revTPSS gives Sr2LaTaO6 (C2/m) (-1% biaxial strain in the (001) plane) a calculated smallest direct gap of 3.989 eV.

GAM gives Mg2MnWO6 (P21/c) (AFM stacking of FM (001) layers) a calculated band gap of 1.35 eV.

DFT (PBEsol) predicts that Ta12FeOs3 (I4/mmm) has a volume of 16.5 Å³/atom.

PET-OMAD-S (machine-learned potential) gives RbMgP (P4/nmm) an energy of formation of -0.63 eV/atom.

AM05 gives Hg3HfSe2Br6 (P21/c) (sheared by +3.38% between the [100] and [010] axes) a calculated smallest direct gap of 2.079 eV.

SevenNet-0 (machine-learned potential) predicts that Y2ScFe9 (R-3m) (remark: without LO-TO splitting) has a top optical phonon of 325 cm-1.

PET-OMat-S (machine-learned potential) predicts that CrGaB2O6 (R-3) (+2.25% [0001] uniaxial strain) has an energy relative to the unstrained cell of 2.537 meV/atom and a uniaxial stress, positive in tension of 3.917 GPa.

DFT-LDA gives rock-salt ScN (Fm-3m) (+1.5% biaxial strain parallel to (110)) a volume of 11.1 Å³/atom. As measured, unstrained ScN (Fm-3m) has a volume of 11.39 Å³/atom (diffraction).

PET-OMat-S (machine-learned potential) gives Ti2MnFeIr2Al2 (P-4m2) an energy of formation of -0.76 eV/atom.

DFT (PBEsol) predicts that CaLaIrAu (Amm2) has a density of 9.953 g/cm³, a mean distance to the nearest neighbour of 2.894 Å, a lattice constant a of 4.193 Å, a lattice constant b of 3.985 Å, a lattice constant c of 11.35 Å and a mean distance from the Au site to its 2 nearest neighbours of 2.821 Å.

PET-MAD-S 1.6 (machine-learned potential) gives ZnPtAg3 (Cm) a bulk modulus of 110 GPa.

DFT (PBEsol) gives HfZrTi6Mn4 (I4/mmm) (at 20 GPa) (remark: doubtful: the average over energy may be far from the value at the Fermi level itself, and can even change the other way) a density of states within about 0.4 eV of the Fermi level of 1.093 states/eV per atom.

vdW-DF-cx gives HgZn4S2Se3 (R3m) (-2.4% biaxial strain in the (10-10) plane) a calculated smallest direct gap of 0.910 eV.

vdW-DF2 predicts that FeB2 (P6/mmm) (remark: doubtful: it relaxed to a cell whose proportions differ from the given one's by over 8%) has a longitudinal speed of sound in a polycrystal of 7.522 km/s, a transverse speed of sound in a polycrystal of 3.632 km/s and an elastic Debye temperature of 614.9 K.

DFT-LDA gives Ni8Al (I4/mmm) (remark: doubtful: it includes the strain energy of another functional's geometry) an energy of formation of -0.19 eV/atom.

SCAN gives FeIr2Al4 (I4/mmm) (remark: doubtful: it includes the strain energy of another functional's geometry) an energy of formation of -0.78 eV/atom.

LDA+U gives Cs3TaO4 (Imm2) a mean electron mass of 0.49 m_e.

r2SCAN meta-GGA predicts that Si5Se6 (C2/m) has a lattice constant a of 6.511 Å, a lattice constant b of 11.37 Å, a lattice constant c of 6.564 Å, a density of 4.438 g/cm³, a mean distance to the nearest neighbour of 2.515 Å and a β of the conventional cell of 108.9 °.

PET-OMAD-S (machine-learned potential) gives InBi2 (P6/mmm) (+0.8% uniaxial strain along [1-100]) a volume of 29.9 Å³/atom.

rev-vdW-DF2 gives AuTlCl4 (C2/m) (cell parameters taken from AuTlBr4) (remark: doubtful) a hole mass (harmonic mean over directions) of 2.347 m_e.

PET-OMat-S (machine-learned potential) gives La2GdAg (I4/mmm) (remark: without LO-TO splitting) a top optical phonon of 103 cm-1.

vdW-DF3-opt1 predicts that WPt4Cu3 (I4/mmm) (remark: doubtful: it includes the strain energy of another functional's geometry) has an energy of formation of -0.18 eV/atom.

DFT-LDA predicts that C18H12N4 (P-1) (at 1.5 GPa) has a calculated smallest direct gap of 1.410 eV.

vdW-DF3-opt2 gives Hf3Ga2 (P4/mbm) (remark: doubtful: it includes the strain energy of another functional's geometry) an energy of formation of -0.46 eV/atom.

SOGGA11 predicts that HfTeHI (R3m) (+6.75% shear strain between [1-100] and [0001]) has a hole mass (harmonic mean over directions) of 0.597 m_e.

DFT (PBEsol) gives In5N2P2Sb (R3m) an energy of formation of 0.11 eV/atom.

HSE06 hybrid DFT predicts that ZnRhTe (F-43m) has a density of states within about 0.2 eV of the Fermi level of 0.373 states/eV per atom and a mean Fermi velocity of 8.125 10⁵ m/s.

DFT (PBEsol) gives Ti3Co2Cu (P4/mmm) (+2.25% shear strain between [001] and [100]) a density of states within about 0.2 eV of the Fermi level of 1.176 states/eV per atom, an energy relative to the unstrained cell of 1.240 meV/atom and a shear stress of 1.336 GPa.

DFT (PBEsol) gives Pt2AuAl (P4/mmm) an elastic constant C33 of 256.7 GPa, an elastic constant C44 of 66.11 GPa, a Poisson's ratio (Hill average) of 0.374, a longitudinal speed of sound in a polycrystal of 4.136 km/s, a transverse speed of sound in a polycrystal of 1.853 km/s and an elastic Debye temperature of 252.1 K.

HSE06+D3(BJ) gives 4Hc-TaSe2 (sheared by +6.75% between the [11-20] and [0001] axes) a calculated band gap of 0.00 eV. Experiment gives unstrained TaSe2 (phase not stated) a band gap of 0 eV (a metal, no gap).

DFT (PBEsol) gives HfO2 (P42/nmc) (+3% shear strain between [001] and [110]) a calculated smallest direct gap of 4.590 eV. When unstrained HfO2 (phase not stated) is measured, the smallest direct gap is 5.9 eV.

DFT-LDA predicts that Ba2FeO5 (I4mm) (magnetic moments in a 120° spiral) (remark: doubtful: the average over energy may be far from the value at the Fermi level itself, and can even change the other way) has a density of states within about 0.4 eV of the Fermi level of 0.437 states/eV per atom.